DFT results

- (1 1 0) RbAu surface in Pm-3m, No. 221, d$_{slab}$ = 8.9 Å: HSE06@PBE theoretical electronic band gap 1.22 eV
- Mn2CoNiP2 in Pmn21, (100) surface, 6.8 Å film: DFT (PBEsol) WF 4.66 eV
- Hf$_3$Co$_2$Si$_3$ in Cmcm, No. 63, $\mathrm{Ti_{Hf}}$ (15-fold site), 16.7% Ti-doped: r2SCAN meta-GGA unit-cell parameter a 3.805 Å, b 9.829 Å, c-axis lattice parameter 12.60 Å, average nearest-neighbor distance at the 15-coordinate dopant site 2.998 Å, change in cell volume per atom -1.532 %
- NbMo$_3$S$_8$ in Pmm2, No. 25, neutral $\mathrm{V_{S}}$ (site 4 of 4), 24-site supercell: DFT (PBE) average DOS within approximately ±0.4 eV of the Fermi level 0.329 states/eV per atom
- (11-20) NaSnN surface in P6$_3$mc, No. 186, d$_{slab}$ = 5.0 Å: HSE06@PBE IP 3.38 eV
- NbMoAs4 in P1: optB88-vdW average DOS within approximately ±0.4 eV of the Fermi level 0.421 states/eV per atom
- (0 1 0) ordered In$_{0.8}$Ga$_{0.2}$P$_{0.8}$As$_{0.2}$ surface in Cm, No. 8, d$_{slab}$ = 6.2 Å: PET-OMat-S+D3(BJ) (machine-learned potential) surface energy per unit area 0.82 J/m²
- (11-20) InBNSb surface in R3m, No. 160, d$_{slab}$ = 3.6 Å: r2SCAN meta-GGA electron affinity (EA) 3.25 eV
- (0 1 0) ordered Ga$_{0.5}$Al$_{0.5}$N surface in Pmc2$_1$, No. 26, d$_{slab}$ = 10.9 Å: PBE0@PBE theoretical E$_g$^dir 4.395 eV
- (1 1 0) GaSb surface, d$_{slab}$ = 10.8 Å: SCAN (remark: doubtful: it includes the strain energy of another functional's geometry) surface energy per unit area 0.59 J/m²
- WNbO4 in Cmmm: DFT (PBEsol) average DOS within approximately ±0.4 eV of the Fermi level 0.442 states/eV per atom
- (0 0 1) scrutinyite-type SnO$_2$ surface, d$_{slab}$ = 7.9 Å: DFT (PBEsol) surface energy per unit area 1.59 J/m²
- Co$_3$S$_4$ in I4$_1$/amd, No. 141, neutral $\mathrm{N_{i}}$, supercell size: 28 atoms, chemical potential limit: Co-rich: r2SCAN meta-GGA (remark: doubtful: it includes the strain energy of another functional's geometry) formation energy E$_f$ 2.09 eV
- Zr3CN2 in I4/mmm, (001) surface, 14.0 Å film: PET-OMat-S (machine-learned potential) surface energy per unit area 0.97 J/m²
- ordered GaSb$_{0.25}$P$_{0.75}$ in P-43m, No. 215, $\mathrm{Se_{P}}$, sublattice concentration 1/12: DFT-LDA (remark: doubtful) total magnetic moment per cell 0.000 μ_B, maximum spin magnetic moment on a single atom 0.000 μ_B
- Ca3CdO4 in P4/mmm, (110) surface, 9.5 Å film: DFT (PBEsol) surface energy per unit area 0.70 J/m²
- YVO4 in I41/amd, (110) surface, 10.1 Å film: HSE06 hybrid DFT electron affinity (EA) 4.33 eV
- MoW2Se3Te3 in Cm: PBE+D3(BJ) average volume per atom 21.9 Å³/atom
- In2BP3 in Imm2: HSE06 hybrid DFT theoretical electronic band gap 0.92 eV
- Y$_2$Hf$_2$O$_7$ in C2/m, No. 12: DFT (PBEsol) unit-cell parameter a 6.858 Å, b 9.419 Å, c-axis lattice parameter 5.516 Å, density ρ 6.118 g/cm^3, mean nearest-neighbour distance 2.009 Å, conventional unit cell angle β 99.85 degrees
- WMoS2Se2 in Cm: GLLB-SC theoretical E$_g$^dir 1.764 eV; vs lab value: WMoS2Se2 (alloy, P63/mmc): optical gap = 1.74 eV (nanostructure, UV-Vis absorbance)
- (1 1 0) Si$_2$CGe surface in I-42d, No. 122, d$_{slab}$ = 8.8 Å: DFT-LDA electron affinity (EA) 4.94 eV
- Ga$_{13}$Ge$_2$ in R-3m, No. 166, $\mathrm{Cl_{Ga}}$ (next to 2 Ge), sublattice concentration 1/26: r²SCAN+SOC (remark: doubtful: it includes the strain energy of another functional's geometry) substitution energy -1.15 eV
- LiAgAu$_2$I$_8$ in P-1, No. 2, neutral $\mathrm{V_{I}}$ (next to 1 Au and 2 Li), 24-site supercell, all Δμ = 0 relative to the elemental phases: PBE+D3(BJ) formation energy E$_f$ 1.50 eV